Computed values

Crystal	Symmetry	Case	Functional	Remark	Cell volume per atom [A^3/atom]	experiment
ordered Cd0.5Zn0.5S0.5Se0.5	P2/m	-	DFT (PBEsol)	-	19.2	-
SnHgBeSe4	I-4	-	DFT (PBEsol)	-	25.3	-
PbH4O2Br2	C2/m	-	SG4	-	21.0	-
Zr4HfMoN6	C2/m	-	hybrid DFT (HSE06)	-	13.3	-
TiCaSeO6	P-31m	-	SevenNet-0 (machine-learned potential)	-	13.0	-
ReSSe	P6_3mc	-	rev-vdW-DF2	-	18.5	-
CaH2	P4_2/mnm	-	SevenNet-l3i5 (machine-learned potential)	-	15.8	CaH2 (Pnma): volume 11.98 Å³/atom (diffraction)
V3Al4C6	R-3m	-	DFT (PBEsol)	-	10.1	-
LiS8	Cm	-	DFT (PBEsol)	-	20.8	-
Sn3PbTe4	Pm-3m	-	DFT (r2SCAN)	-	33.0	-
Ru9Al	P-6m2	-	SevenNet-0 (machine-learned potential)	-	14.0	-
ZnRb2GeSe4	P4/nbm	-	PET-OMAD-S (machine-learned potential)	-	27.2	-
TlCdCsP2	C2/m	-	DFT (PBEsol)	-	30.8	-
Sr2HfNiO6	P4/mmm	P4/mmm order with 33% unlike pairs	DFT (r2SCAN)	-	12.5	-
Te	R-3	at 2 GPa	DFT (LDA)	-	30.2	Te (P3121) at ambient pressure: volume 33.94 Å³/atom (diffraction)
1T''-NbTe2	-	+1.5% biaxial strain in the (010) plane	DFT (r2SCAN)	-	28.2	unstrained NbTe2 (C2/m): volume 26.20 Å³/atom (diffraction)
ordered In0.5Al0.5Cl3	C2	+1.5% uniaxial strain along [100]	HSE06+D3	-	25.6	-
Cd5Mg2Te7	R3m	-	DFT (PBEsol)	-	34.0	-
ordered Si0.5Ge0.375Sn0.125	Pmm2	-	GFN1-xTB (tight binding)	-	24.0	-
ordered Ta0.25Nb0.75C	P2_1/m	at 3 GPa	MACE-MPA-0 (machine-learned potential)	-	11.3	-
ZrCdO3	Pnma	at 10 GPa	hybrid DFT (HSE06)	-	12.0	-
TiSiO4	I4_1/a	-	MACE-MPA-0 (machine-learned potential)	-	9.1	-
Zr2TiNi2Si3	Cmc21	-	MACE-MPA-0 (machine-learned potential)	-	15.0	-
beta-tetrathiafulvalene (C6H4S4)	-	at 0.5 GPa	rVV10	-	13.7	C6H4S4 (P-1) at ambient pressure: volume 14.46 Å³/atom (100 K, diffraction)
kesterite-type ZnCu2GeS4	-	-	r²SCAN+D3(BJ)	-	18.2	-
Pd2Co5W	Fmmm	-	DFT (PBEsol)	-	12.0	-
K2CuAuBr6	I4/mmm	-	DFT (PBEsol)	-	29.5	-
Mo3Ti4	Cm	-2% biaxial strain in the (010) plane	hybrid DFT (HSE06)	-	15.6	-
SnAlFe6C2	P4/mmm	P4/mmm order with 33% unlike pairs	DFT (r2SCAN)	-	11.3	-
ordered Mg0.25Zn0.5Hg0.25S	I-4	-	DFT (PBEsol)	-	21.5	-
ordered Hg0.25Cd0.75Te0.25Se0.75	R3m	-	DFT (r2SCAN)	-	30.6	-
ZnPt4Cr	P4/mmm	-	hybrid DFT (HSE06)	not the ground state; doubtful	14.7	-